Computed values

| Compound | Space group | System | Theory | Remark | Volume [Å^3/atom] | expt. |
|---|---|---|---|---|---|---|
| SnCsClI2 | Pmmm | biaxially strained by +0.5% in the (001) plane | DFT (PBEsol) | - | 41 | - |
| ordered In0.5Al0.5P0.5As0.5 | Pmm2 | biaxially strained by -1.5% in the (001) plane | PET-OMat-S (machine-learned potential) | - | 24 | - |
| PdCl2 | Pnnm | - | SevenNet-0 (machine-learned potential) | doubtful: it relaxed to a cell whose proportions differ from the given one's by over 8% | 34 | volume = 23.33 Å³/atom (diffraction) |
| CaCl2 | Fm-3m | +2% biaxial strain in the (001) plane | SevenNet-l3i5+D3(BJ) (machine-learned potential) | - | 25 | unstrained CaCl2 (Pnnm): volume = 28.09 Å³/atom (diffraction) |
| SnIn2Cu2Sb | P-4m2 | biaxially strained by +3% in the (001) plane | DFT (PBEsol) | - | 22 | - |
| SrAgAs | P63/mmc | - | CHGNet 0.3.0 (machine-learned potential) | - | 25 | volume = 24.55 Å³/atom (diffraction) |
| bcc iron | Im-3m | biaxially strained by +3% in the (001) plane | SevenNet-l3i5 (machine-learned potential) | - | 12 | unstrained Fe (Im-3m): volume = 11.78 Å³/atom (diffraction) |
| InMnO3 | P63/mmc | -0.8% biaxial strain in the (0001) plane | PBE+U | not the ground state | 12 | - |
| MgHgNF | P3m1 | - | DFT (PBE) | - | 17 | - |
| titanium arsenide | Fm-3m | - | DFT-LDA | - | 16 | - |
| Rb3Cl2Br | P-3m1 | - | optB88-vdW | - | 32 | - |
| CdSnF6 | R-3 | +4.5% biaxial strain in the (0001) plane | PET-MAD-S 1.6 (machine-learned potential) | doubtful: it relaxed to a cell whose proportions differ from the given one's by over 8% | 16 | unstrained CdSnF6 (R-3): volume = 15.06 Å³/atom (diffraction) |
| TaZnSrO4 | I4mm | - | MACE-MPA-0 (machine-learned potential) | - | 14 | - |
| Sn2Ge5Si5 | P1 | - | DFT (PBEsol) | doubtful: it relaxed to a cell whose proportions differ from the given one's by over 8% | 23 | - |
| Zn2PtTi | Fm-3m | - | r2SCAN meta-GGA | - | 14 | - |
| ordered Hf0.5Ti0.5WO4 | Cmmm | - | r2SCAN meta-GGA | - | 11 | - |
| MnAg2N2 | P-3m1 | - | DFT (PBEsol) | - | 12 | - |
| MnCuMg14O16 | P4/mmm | biaxially strained by -1.6% in the (001) plane | DFT (PBEsol) | - | 9 | - |
| A7 antimony | - | biaxially strained by +1.5% in the (11-20) plane | DFT (PBE) | - | 33 | unstrained Sb (R-3m): volume = 30.20 Å³/atom (diffraction) |
| ZnMg2O3 | Pmmm | pressure: 3 GPa | rigid-ion Morse (force field) | - | 9 | - |
| face-centered cubic cobalt | - | - | SCAN | - | 11 | volume = 11.17 Å³/atom (diffraction) |
| W7Ru | Im-3m | - | DFT-LDA | - | 15 | - |
| InAgAu2 | P-6m2 | - | PBE+D3(BJ) | - | 21 | - |
| PbOS | P4/nmm | - | LDA+U | - | 17 | - |
| ordered Sn0.75Ge0.25Se2 | P-3m1 | - | rev-vdW-DF2 | - | 25 | - |
| ordered Cd0.5Zn0.5S | R3m | uniaxial strain ∥ [0001]: -2.4% | PET-OMat-S (machine-learned potential) | - | 23 | - |
| zinc-blende ZnS | F-43m | +1% biaxial strain in the (001) plane | PET-OMAD-S (machine-learned potential) | - | 19 | unstrained ZnS (F-43m): volume = 19.78 Å³/atom (diffraction) |
| NiCo2Pd3Si3 | Pm | - | DFT (PBEsol) | - | 12 | - |
| gallium(III) phosphide | R-3m | pressure: 8 GPa | r2SCAN+D3(BJ) | - | 19 | GaP (F-43m) at ambient pressure: volume = 20.24 Å³/atom (diffraction) |
| monoclinic sodium hydroxide | - | biaxially strained by +2.25% in the (010) plane | DFT (PBEsol) | - | 11 | unstrained NaOH (P21/m): volume = 10.98 Å³/atom (diffraction) |
| GeSi3 | P2/m | - | DFT (PBEsol) | - | 21 | - |
| Al2NiCo | Fm-3m | - | MACE-MPA-0 (machine-learned potential) | - | 12 | - |